Cd4ZrCaSb4 in P2/m, monoclinic was studied in DFT (PBE) (remark: doubtful: it includes the strain energy of another functional's geometry), where its heat of formation equals -0.19 eV atom⁻¹.
NbTaTl2O6 in P4/mmm, tetragonal was studied in DFT (PBE) (remark: doubtful: it includes the strain energy of another functional's geometry), where its heat of formation equals -2.11 eV atom⁻¹.
MgSb2 in P2_1/m, monoclinic was studied in PBE+D3 (remark: doubtful: it includes the strain energy of another functional's geometry), where its heat of formation equals -0.10 eV atom⁻¹.
SnHgCdS4 in I-4, tetragonal was studied in DFT (PBEsol), where its heat of formation equals -0.38 eV atom⁻¹.
Within DFT (PBEsol), CdBe3SSe3 in R3m is found to have a heat of formation of -0.71 eV atom⁻¹.
Zn3Ag3Au2 in P4mm, tetragonal was studied in DFT (PBEsol), where its heat of formation equals -0.12 eV atom⁻¹.
FeCr5As3 in Imm2, orthorhombic was studied in DFT (PBE), where its heat of formation equals -0.05 eV atom⁻¹.
Within r²SCAN+rVV10, SnTiPb2O6 in P4/mmm, tetragonal (remark: doubtful: it includes the strain energy of another functional's geometry) is found to have a heat of formation of -2.18 eV atom⁻¹.
Ba3CaTa2O9 (barium calcium tantalate) in P6_3/mmc, hexagonal was studied in MACE-MPA-0 (machine-learned potential), where its heat of formation equals -3.18 eV atom⁻¹.
Within r2SCAN meta-GGA, PbCsBr2I in Amm2, orthorhombic is found to have a heat of formation of -1.50 eV atom⁻¹.
Within PET-OMAD-S (machine-learned potential), MgLi6Cl8 in Fm-3m, cubic is found to have a heat of formation of -1.89 eV atom⁻¹.
TiHfSrBaO6 in I-4, tetragonal was studied in DFT (PBE) (remark: doubtful: it includes the strain energy of another functional's geometry), where its heat of formation equals -3.26 eV atom⁻¹.
In experiments on HfO2 (phase not stated), the formation enthalpy is -271.1 kcal/mol (298 K). Within DFT-LDA, HfO2 (hafnium dioxide) in Pca2_1, orthorhombic (remark: doubtful: it includes the strain energy of another functional's geometry) is found to have a heat of formation of -3.87 eV atom⁻¹.
Within optB88-vdW, ZnSn5O6 in P4mm, tetragonal (remark: doubtful: it includes the strain energy of another functional's geometry) is found to have a heat of formation of -1.48 eV atom⁻¹.
In3PSb2 in I4/mmm, tetragonal was studied in r²SCAN+rVV10 (remark: doubtful: it includes the strain energy of another functional's geometry), where its heat of formation equals -0.01 eV atom⁻¹.
Within SevenNet-l3i5 (machine-learned potential), VNbTaSi6 in P2, monoclinic is found to have a heat of formation of -0.48 eV atom⁻¹.
As measured, Ni3TeO6 (R3) has a formation enthalpy of -1265 kJ/mol (powder, 298 K, transpiration vapour pressure). Ni3TeO6 (nickel orthotellurate) in R3, rhombohedral was studied in DFT (PBE) (remark: doubtful: it includes the strain energy of another functional's geometry), where its heat of formation equals -0.70 eV atom⁻¹.
Within vdW-DF, GaNi2Ru in Fm-3m, cubic is found to have a heat of formation of 0.04 eV atom⁻¹.
HfSi5C3Ge3 in Pm, monoclinic was studied in DFT-LDA (remark: doubtful: it includes the strain energy of another functional's geometry), where its heat of formation equals 0.22 eV atom⁻¹.
HfTiVN3 in C2/c was studied in RPBE (remark: doubtful: it includes the strain energy of another functional's geometry), where its heat of formation equals -1.48 eV atom⁻¹.
Al5P2As2Sb in Imm2, orthorhombic was studied in SevenNet-l3i5+D3(BJ) (machine-learned potential), where its heat of formation equals -0.40 eV atom⁻¹.
Within DFT (PBE), Sn3Ge4Se4Te3 in R3m, rhombohedral (remark: doubtful: it includes the strain energy of another functional's geometry) is found to have a heat of formation of -0.22 eV atom⁻¹.
Within DFT (PBE), TaTi in R-3m, rhombohedral (remark: doubtful: it includes the strain energy of another functional's geometry) is found to have a heat of formation of 0.16 eV atom⁻¹.
CrZn3Tl2Se4 in P-4m2 was studied in DFT-LDA (remark: doubtful: it includes the strain energy of another functional's geometry), where its heat of formation equals -0.16 eV atom⁻¹.
Ni3Pd2RuFe2 in Pmm2, orthorhombic was studied in PET-OMat-S (machine-learned potential), where its heat of formation equals 0.05 eV atom⁻¹.
α-BFO was studied in DFT (PBEsol), where its heat of formation equals -1.31 eV atom⁻¹.
Within AM05, ordered Zr0.125Ti0.875N in P2/m, monoclinic (remark: doubtful: it includes the strain energy of another functional's geometry) is found to have a heat of formation of -2.04 eV atom⁻¹.
AgMo in Cmmm, orthorhombic was studied in AM05, where its heat of formation equals 0.50 eV atom⁻¹.
Within PET-OMat-S (machine-learned potential), Mn2SSe in C222 (remark: doubtful) is found to have a heat of formation of -0.44 eV atom⁻¹.
Sn2HfTiO6 in Pmm2 was studied in DFT (PBE), where its heat of formation equals -2.40 eV atom⁻¹.
Within DFT (PBEsol), Sr2HfNbO6 in P4/mmm is found to have a heat of formation of -3.13 eV atom⁻¹.
PbZnCdGeO6 in R3, rhombohedral was studied in MACE-MPA-0 (machine-learned potential), where its heat of formation equals -1.36 eV atom⁻¹.